crystal & symmetry & system & functional & remark & result & lab value \\
\hline
Cu2In2Te3S & C2 & - & PET-OMat-S (machine-learned potential) & without LO-TO splitting & highest zone-center phonon frequency 264 cm⁻¹ & - \\
Sr2IrCu & R3m, No. 160 & - & optB88-vdW & - & density of states within about 0.2 eV of the Fermi level 0.536 states/eV per atom; mean Fermi velocity 2.480 10⁵ m/s & - \\
ReSeS & P2/m, No. 10 & - & rVV10 & - & volume 20 Å³ per atom & - \\
Mn3Sn & Fm-3m, No. 225 & - & DFT-HSE06 & not the ground state & volume 18 Å³ per atom & Mn3Sn (P63/mmc): volume 15.77 Å³/atom (diffraction) \\
WSSe & P-6m2, No. 187 & +2.4% [1-100]/[0001] shear strain & GFN1-xTB (tight binding) & doubtful: it relaxed to a cell whose proportions differ from the given one's by over 8%; without LO-TO splitting & highest zone-center phonon frequency 439 cm⁻¹ & WSSe (P3m1): highest zone-centre phonon 422 cm⁻¹ (film, 1 layer, 10 K, Raman) \\
YAlN2 & P3m1 & +1.5% uniaxial strain along [1-100] & PET-OMat-S (machine-learned potential) & - & energy relative to the unstrained cell 1.108 meV/atom; uniaxial stress, positive in tension 1.617 GPa & - \\
Sc2GaSi2 & P4/mbm & - & DFT-r2SCAN & - & resistivity from phonons at 300 K (in the basal plane) 26.08 μΩ cm; resistivity from phonons at 300 K (along c) 26.82 μΩ cm; electron-phonon coupling constant λ 0.302; electrons' mean free path at 300 K 8.242 nm & - \\
LaYIn2S6 & Pmn21, No. 31 & - & optB88-vdW & - & calculated band gap 1.5 eV & - \\
MgHfZnGa & Pmmm, No. 47 & biaxial ε∥ = +2.25%, (010) plane & MACE-MPA-0 (machine-learned potential) & - & energy relative to the unstrained cell 7.055 meV/atom; mean in-plane stress, positive in tension 2.681 GPa & - \\
Ti2Sn3S7Se3 & P3m1 & -0.75% uniaxial strain along [11-20] & r2SCAN+D3(BJ) & doubtful & energy relative to the unstrained cell 0.499 meV/atom; uniaxial stress, positive in tension -0.956 GPa & - \\
L12 Pt3Sn & Pm-3m, No. 221 & biaxial ε∥ = -2%, (001) plane & DFT-PBEsol & - & lowest optical phonon at the zone centre (negative if imaginary) 86.28 cm⁻¹ & - \\
WCu2Ag & P4/mmm, No. 123 & at the lattice parameters of WPd2Ag & DFT-r2SCAN & - & resistivity at 300 K 18 μΩ cm & - \\
Fr2NaGaCl5F & I4mm, No. 107 & - & optB88-vdW & - & calculated band gap 3.0 eV & - \\
PtIrSi & P4/nmm & - & DFT-r2SCAN & - & resistivity times mean free path, ρλ (along c) 13.54 10⁻¹⁶ Ω m² & - \\
GaAlBP3 & Imm2 & - & DFT-HSE06 & without LO-TO splitting & highest zone-center phonon frequency 669 cm⁻¹ & - \\
MgZn2O3 & P-3m1, No. 164 & - & DFT-PBEsol & - & lowest optical phonon at the zone centre (negative if imaginary) 119.7 cm⁻¹; mean lattice thermal conductivity at 300 K 7.595 W/(m K); lattice thermal conductivity across the c axis at 300 K 8.211 W/(m K); lattice thermal conductivity along the c axis at 300 K 6.363 W/(m K); mean lattice thermal conductivity at 300 K with a single isotope of each element 7.718 W/(m K) & - \\
SnGe2 & P-3m1, No. 164 & biaxial ε∥ = +0.5%, (0001) plane & DFT (LDA) & - & density of states within about 0.2 eV of the Fermi level 0.042 states/eV per atom; energy relative to the unstrained cell 0.573 meV/atom; mean in-plane stress, positive in tension 0.695 GPa & - \\
V3Cr2W7 & Immm, No. 71 & biaxial ε∥ = +2.4%, (100) plane & PET-OMAD-S (machine-learned potential) & without LO-TO splitting & highest zone-center phonon frequency 287 cm⁻¹ & - \\
Sr2Au & Fm-3m, No. 225 & at the lattice parameters of Sr2Ir & DFT-HSE06 & - & density of states within about 0.2 eV of the Fermi level 0.798 states/eV per atom; mean Fermi velocity 5.262 10⁵ m/s & - \\
MgCdSe2 & P-4m2, No. 115 & - & PET-OMat-S (machine-learned potential) & - & volume 28 Å³ per atom & - \\
ZnHfS3 & R-3c & - & DFT (LDA) & - & volume 20 Å³ per atom & - \\
Hg2Zn4TeSSe4 & C2 & +3.6% shear strain between [100] and [010] & DFT-r2SCAN & - & energy relative to the unstrained cell 3.159 meV/atom; shear stress 1.120 GPa & - \\
Ru4NiPd3Si4 & I-42m, No. 121 & - & DFT-PBEsol & without LO-TO splitting & highest zone-center phonon frequency 456 cm⁻¹ & - \\
Rb2CuAuC4 & Pmmm & - & DFT-HSE06 & - & volume 27 Å³ per atom & - \\
LuPd2Si2 & I4/mmm, No. 139 & - & DFT-PBEsol & - & formation energy -0.9 eV per atom & - \\
LuRuSn & P4/nmm, No. 129 & - & PET-OMat-S (machine-learned potential) & - & shear modulus (Hill average) 28.83 GPa; Young's modulus (Hill average) 77.32 GPa; elastic constant C11 149.6 GPa; elastic constant C12 59.04 GPa; elastic constant C13 46.28 GPa; elastic constant C33 130.1 GPa & - \\
K2Rb2SeTe & R3m, No. 160 & - & DFT (LDA) & - & energy of mixing from Rb4SeTe and K4SeTe in the R-3m structure 8.539 meV/atom & - \\
Zn2TaN3 & Cmc21 & - & DFT-PBEsol & - & mean electronic relative permittivity 7.042; long-wavelength refractive index (mean over directions) 2.654 & - \\
SnI2 & C2/m, No. 12 & - & DFT-HSE06 & - & calculated band gap 2.2 eV & band gap 2.4 eV \\
Rb2K2Sr3CaSb4 & Fmm2, No. 42 & - & PET-OMat-S (machine-learned potential) & - & transverse speed of sound in a polycrystal 1.467 km/s; elastic Debye temperature 137.6 K & - \\
CsNbF3 & Pm-3m, No. 221 & - & DFT-PBEsol & doubtful: the cells may be in different spin or electronic states, so their differences needn't come from the stated change & highest zone-centre vibration of the computed cell 433.8 cm⁻¹ & - \\
Y2PdSn & Amm2, No. 38 & - & MACE-MPA-0 (machine-learned potential) & - & formation energy -0.8 eV per atom & - \\